| crystal | symmetry | theory | bulk modulus [GPa] | experiment |
|---|---|---|---|---|
| L12 VCo3 | - | DFT (r2SCAN) | 223 | - |
| SrNbF7 | P21/m | DFT (r2SCAN) | 58 | - |
| Ba2CaCu2ZnO6 | P4/mmm, no. 123 | DFT (r2SCAN) | 89 | - |
| C10H8Cl2MnN2 | Pban | r²SCAN+rVV10 | 27 | - |
| Al2AsSe4 | P4/nnc | r²SCAN+rVV10 | 30 | - |
| BaSrPdO3 | Imm2, no. 44 | DFT (r2SCAN) | 102 | - |
| Ba2V3HP6O22 | P-1, no. 2 | r²SCAN+U | 77 | - |
| La3IrGa | P-1, no. 2 | DFT (r2SCAN) | 43 | - |
| Hf2ZrSb | Cmcm, no. 63 | DFT (r2SCAN) | 113 | - |
| BaMg6Al2 | P4/mmm | DFT (r2SCAN) | 39 | - |
| Ca2Au3InGa4 | P-4m2 | DFT (r2SCAN) | 79 | - |
| SrAuSi | P-6m2, no. 187 | DFT (r2SCAN) | 68 | - |
| Al2C | P63/mmc | DFT (r2SCAN) | 131 | - |
| Pt2PdSb | P4/mmm, no. 123 | DFT (r2SCAN) | 192 | - |
| C7H6Br2N4Zn | P21/c, no. 14 | r²SCAN+rVV10 | 16 | - |
| Ni2Te3O8 | C2/c | r²SCAN+U | 57 | - |
| Sr3Bi2O | Cmcm | r²SCAN+rVV10 | 39 | - |
| HfMn | Fd-3m, no. 227 | DFT (r2SCAN) | 99 | - |
| Sr2CaTaO6 | P21/c, no. 14 | DFT (r2SCAN) | 116 | - |
| Pd6ZnIn | P4/mmm, no. 123 | DFT (r2SCAN) | 166 | - |
| AgBi5Nb4O18 | Cm, no. 8 | DFT (r2SCAN) | 67 | - |
| Y2Ir3CuAl4 | P-4m2, no. 115 | DFT (r2SCAN) | 136 | - |
| SrUO3 | Pnma, no. 62 | r²SCAN+U | 124 | - |
| MnCo4Ga3 | Pmmm, no. 47 | DFT (r2SCAN) | 169 | - |
| YAgS2 | P-421m, no. 113 | DFT (r2SCAN) | 71 | - |
| Y3Sc3IrGe2 | Amm2, no. 38 | DFT (r2SCAN) | 85 | - |
| Ni2CuSn4 | R-3m, no. 166 | DFT (r2SCAN) | 101 | - |
| Ca2Ir3PdGa4 | P-4m2, no. 115 | DFT (r2SCAN) | 126 | - |
| NiIrSbO6 | P42nm, no. 102 | r²SCAN+U | 215 | - |
| ZnGa2Te4 | I-42m, no. 121 | r²SCAN+rVV10 | 39 | ZnGa2Te4 (alloy, I-42m): bulk modulus 39.8 GPa (295 K, diamond-anvil X-ray diffraction to 12.1 GPa) |
| NiPdZn5 | P4/mmm, no. 123 | DFT (r2SCAN) | 120 | - |
| LaPdZn | P63/mmc, no. 194 | DFT (r2SCAN) | 76 | - |